| compound | space group | case | experiment | theory | cell volume per atom [Å³/atom] |
|---|---|---|---|---|---|
| cesium yttrium titanium oxide CsYTi2O6 | P4/mmm, #123 | under 2.5 GPa pressure | - | PBE | 12 |
| Re2SeTe3 | Imm2, #44 | - | - | rev-vdW-DF2 | 24 |
| Sr3AsSb | Pm-3m, #221 | under 1 GPa pressure | - | PBEsol | 37 |
| antifluorite dilithium telluride | - | under 1.5 GPa pressure | Li2Te (Fm-3m) at ambient pressure: volume 22.93 Å³/atom (diffraction) | PET-OMat-S (machine-learned potential) | 22 |
| GeTiO3 | Pm-3m, #221 | - | - | PBE | 12 |
| calcium magnesium arsenide CaMg2As2 | P-3m1, #164 | +1.6% isotropic strain within the (0001) plane | unstrained CaMg2As2 (P-3m1): volume 23.26 Å³/atom (diffraction) | PBEsol | 23 |
| Fe-Co-Pt-Ni compound Fe2Co2PtNi | Amm2, #38 | -2% isotropic strain within the (001) plane | - | PBE | 12 |
| SnSiS4 | P-3m1, #164 | - | - | LDA | 46 |
| ZnGeSe2 | R-3m, #166 | - | - | PET-MAD-S 1.6 (machine-learned potential) | 21 |
| Mn-Fe-Pd-Ni compound MnFePdNi5 | Amm2, #38 | - | - | PBE | 12 |
| Sc2Al2Sn | P4/mbm | - | - | PET-OMat-S (machine-learned potential) | 21 |
| Mn2Fe2N | Cmmm | - | - | PBEsol | 10 |